Calculated properties

crystal	symmetry	system	theory	remark	result	experimental value
tetragonal Cs₃Au₂I	P4/mmm, No. 123	-	HSE	-	calculated energy gap 2.0 eV	-
rhombohedral SnSi₃	R3m, No. 160	-0.8% biaxial strain in the (0001) plane	B1WC	-	calculated Eg^dir 1.212 eV	-
orthorhombic Mg₂PN₃	Cmc2₁, No. 36	+1% uniaxial strain along [001]	BLYP	-	atomic volume 11 Å^3/atom	unstrained Mg2PN3 (Cmc21): volume 10.87 Å³/atom (diffraction)
hexagonal Pd₃In₂Ge	P6/mmm, No. 191	-	HSE	-	atomic volume 20 Å^3/atom	-
monoclinic CaGe₃S₄	Pm, No. 6	+2.4% biaxial strain in the (010) plane	BEEF-vdW	-	elastic strain energy 4.037 meV/atom; mean in-plane stress σ∥ (positive = tensile) 1.146 GPa	-
GaInNAs	Pmn21	-1% biaxial strain in the (001) plane	MS1	-	atomic volume 19 Å^3/atom	-
rhombohedral Ga₄AlP₃Sb₂	R3m, No. 160	-	HSE	-	formation enthalpy -0.4 eV atom⁻¹	-
trigonal In₃GaAl₂N₆	P3m1, No. 156	-	rev-vdW-DF2	-	formation enthalpy -0.5 eV atom⁻¹	-
cubic perovskite BaMoO₃	Pm-3m, No. 221	-2% uniaxial strain along [111]	r²SCAN	-	lowest optical phonon frequency at Γ (imaginary shown as negative) 141.5 cm-1	-
HfAuCu4	F-43m	-	MS-B86bl	-	density of states N(E) averaged over approximately EF ± 0.2 eV 0.511 states/eV per atom	-
orthorhombic CdHg₃S₂Te₂	Amm2, No. 38	-	DFT-LDA	-	lowest optical phonon frequency at Γ (imaginary shown as negative) 18.44 cm-1	-
tetragonal TaRhCu₂	I4/mmm, No. 139	-	PET-MAD-S 1.6 (machine-learned potential)	-	VRH shear modulus G 69.69 GPa; Young's modulus E in the Hill approximation 187.0 GPa; C11 277.4 GPa; C12 219.4 GPa; C13 143.7 GPa; C33 238.3 GPa	-
orthorhombic Na₆TePo₂	Immm, No. 71	-	TASK	-	calculated energy gap 3.8 eV	-
orthorhombic Ag₂HgGeSe₂Te₂	Fmm2, No. 42	+1.5% uniaxial strain along [100]	HSE	-	calculated energy gap 0.4 eV	-
tetragonal Li₂CdSnSe₄	I-42m, No. 121	-	MACE-MPA-0 (machine-learned potential)	-	largest normal-mode wavenumber at the simulation cell's Brillouin-zone center 336.8 cm-1	-
rhombohedral MgZr₂N	R-3m, No. 166	-	LAK	doubtful: it includes the strain energy of another functional's geometry	formation enthalpy -0.9 eV atom⁻¹	-
monoclinic W₆AlGa₂C₃	Cm, No. 8	-	SevenNet-0 (machine-learned potential)	-	B0 192 GPa	-
Ti2W3	R-3m	-	r²SCAN	-	atomic volume 16 Å^3/atom	-
tetragonal CaMg₂Ga₂	I4/mmm, No. 139	-	GGA-PBEsol	-	B0 46 GPa	-
rhombohedral LaAgZn₂	R3m, No. 160	-	vdW-DF-C09	-	atomic volume 21 Å^3/atom	-
Nb3Sb	Pm-3n	-1.2% biaxial strain in the (110) plane	HSE	-	density of states N(E) averaged over approximately EF ± 0.2 eV 0.292 states/eV per atom; elastic strain energy 5.666 meV/atom; mean in-plane stress σ∥ (positive = tensile) -4.243 GPa	-
rhombohedral Ca₂LaAl₉	R-3m, No. 166	-	GGA-PBEsol	-	formation enthalpy -0.3 eV atom⁻¹	-
hexagonal CaCuAs	P6₃/mmc, No. 194	-	AM05	without LO-TO splitting	maximum zone-center phonon frequency (no LO-TO splitting) 254 cm-1	-
orthorhombic KZrF₅	Immm, No. 71	-0.5% biaxial strain in the (001) plane	GGA-PBEsol	-	atomic volume 20 Å^3/atom	unstrained KZrF5 (P-1): volume 13.64 Å³/atom (293 K, diffraction)
cubic TiIrCoAl	F-43m, No. 216	on the lattice of HfIrCoAl	r²SCAN	-	mean nearest-neighbour distance 2.680 Å; Ti-site bond length averaged over the 8 nearest neighbours 2.680 Å	-
tetragonal MgRh₂PtB	P4/mmm, No. 123	-	AM05	-	density of states N(E) averaged over approximately EF ± 0.2 eV 0.711 states/eV per atom	-
orthorhombic La₂GaSi₃	Pmm2, No. 25	-	mBEEF	-	density of states N(E) averaged over approximately EF ± 0.2 eV 0.526 states/eV per atom	-
monoclinic K₂CaIBr₃	Cm, No. 8	-	HSE	-	calculated energy gap 4.5 eV	-
triclinic Mg₂PbGePAs₃	P1, No. 1	-	GGA-PBEsol	without LO-TO splitting	maximum zone-center phonon frequency (no LO-TO splitting) 353 cm-1	-
monoclinic CsAgAu₂Se₂	C2/m, No. 12	-	PET-OMat-S (machine-learned potential)	-	atomic volume 35 Å^3/atom	-
monoclinic GeSi₃	P2/m, No. 10	-	TPSS	-	atomic volume 21 Å^3/atom	-
cubic BaFeO₃	Pm-3m, No. 221	-1.5% biaxial strain in the (001) plane	GGA-PBEsol	-	density of states N(E) averaged over approximately EF ± 0.2 eV 0.226 states/eV per atom; spin polarization near EF -24.66 %; maximum site-projected spin moment 2.721 μ_B; elastic strain energy 5.149 meV/atom; mean in-plane stress σ∥ (positive = tensile) -4.833 GPa	-